* hexagonal MoPRu (space group P6̄2m), on the lattice of ZrMoP: optB88-vdW density of states at the Fermi energy 1.250 states/eV per atom, spin polarization P close to the Fermi level -12.13 %, highest spin moment of any atom 0.277 Bohr magnetons
* tetragonal niobium monoarsenide (space group I4₁md): SevenNet-0 (machine-learned potential) min. optical phonon freq. at Γ (imag. as negative) 107.4 cm-1
* wurtzite indium monophosphide: DFT-PBE elastic constant C33 118.6 GPa, elastic constant C44 25.60 GPa, Voigt-Reuss-Hill Poisson ratio ν_VRH 0.280, theoretical Vickers hardness (Hv, empirical model) 4.614 GPa, longitudinal sound velocity vl (polycrystalline) 4.692 km s⁻¹, vt (polycrystal) 2.594 km s⁻¹; vs lab value: InP (F-43m): microindentation hardness 4.3 GPa (300 K), longitudinal speed of sound 5.16 km/s; InP (zincblende, F-43m): Poisson's ratio 0.37 (single crystal, 300 K, stress and strain within (111) plane, derived from measured elastic constants, ultrasound velocity), transverse speed of sound 3.1 km/s (300 K)
* trigonal ordered AlSe₀.₇₅S₀.₂₅ (space group P3m1), +1.5% biaxial strain in the (0001) plane: DFT (r2SCAN) harmonic average of the effective mass of holes over crystal directions 0.482 m_0
* hexagonal boron monoarsenide (space group P6̄m2): rev-vdW-DF2 D_calc 3.878 g/cm3, average nearest-neighbor distance 1.956 Å, lattice parameter along the a axis 3.388 Å, mean bond length between the As site and its 3 nearest neighbours 1.956 Å; vs lab value: BAs (zincblende, F-43m): density 5.22 g/cm³ (300 K)
* rhombohedral ordered InTe₀.₅S₀.₅ (space group R3̄m): PET-OMAD-S (machine-learned potential) (remark: without LO-TO splitting) highest optical phonon frequency at Γ 144 cm-1
* tetragonal Ba₂Cu₃O₈Y (space group P4/mmm): DFT (r2SCAN) electronic DOS in a window of about ±0.4 eV centered on the Fermi energy 0.411 states/eV per atom
* trigonal Al₂CoNi₂Ti (space group P3m1), +1% biaxial strain in the (0001) plane: DFT-PBE lattice parameter along the a axis 4.150 Å, c-axis length 5.072 Å, D_calc 6.106 g/cm3, average nearest-neighbor distance 2.514 Å, minimum distance from Al to its nearest neighbors 2.520 Å, longest center-to-vertex distance in the Al coordination polyhedron 2.962 Å
* trigonal AlAs₆GaSc₄ (space group P3m1): DFT-PBEsol harmonic average of the effective mass of holes over crystal directions 0.257 m_0
* cubic AlPd₃ (space group Pm3̄m): vdW-DF volume 15.7 Å³ per atom
* rhombohedral BaHfO₆Sc₂ (space group R32): r2SCAN+rVV10 (remark: doubtful: it includes the strain energy of another functional's geometry) formation energy -3.57 eV/atom
* rock-salt titanium monosulphide: r2SCAN+rVV10 electronic DOS in a window of about ±0.4 eV centered on the Fermi energy 0.919 states/eV per atom
* trigonal CMoNZr (space group P3m1): WC electronic DOS in a window of about ±0.2 eV centered on the Fermi energy 0.751 states/eV per atom, average Fermi velocity 2.874 10⁵ m/s
* trigonal ordered Zr₀.₅Ti₀.₅ (space group P3̄m1): DFT-PBE formation energy 0.05 eV/atom
* tetragonal Co₂O₆S (space group P4₂/mnm): PBE+U highest spin moment of any atom 2.990 Bohr magnetons
* trigonal Hg₅MgSe₃Te₃ (space group P3m1): PBE+D3(BJ) formation energy -0.30 eV/atom
* monoclinic Pb₃SSe₂ (space group C2/m), +1.2% biaxial strain in the (001) plane: SevenNet-0 (machine-learned potential) volume 29.3 Å³ per atom
* CdSnO2 (space group P4mm): HSE06@PBE computed direct band gap 1.475 eV
* matlockite (PbFCl) (space group P4/nmm), -3% biaxial strain in the (100) plane, other dimensions held: DFT-PBEsol (remark: without LO-TO splitting) highest optical phonon frequency at Γ 307 cm-1
* hexagonal tungsten(VI) sulfide (space group P6/mmm): PET-OMAD-S (machine-learned potential) isotropic shear modulus μ (Hill approximation) 38.18 GPa, aggregate Young's modulus Y (VRH) 98.11 GPa, elastic constant C11 151.4 GPa, elastic constant C12 37.53 GPa, elastic constant C13 25.33 GPa, elastic constant C33 209.4 GPa
* tetragonal GeHfO₄ (space group P4̄2₁m): MACE-MPA-0 (machine-learned potential) volume 11.1 Å³ per atom; vs lab value: GeHfO4 (I41/a): volume 10.34 Å³/atom (diffraction)
* tetragonal C₂GaMn₆Sn (space group P4/mmm): DFT (LDA) net spin moment 0.67 μB per atom
* cubic ordered In₀.₅Al₀.₅P (space group F4̄3m): PBE0 computed band gap 2.69 eV; vs lab value: In0.5Al0.5P (alloy, F-43m): smallest direct gap 2.61 eV (film, 6e+17 carriers per cm³, p-type cladding layer in laser structure, photoreflectance)
* trigonal ordered Ga₀.₇₅Al₀.₂₅Sb (space group P3m1): PET-OMAD-S (machine-learned potential) min. optical phonon freq. at Γ (imag. as negative) 35.46 cm-1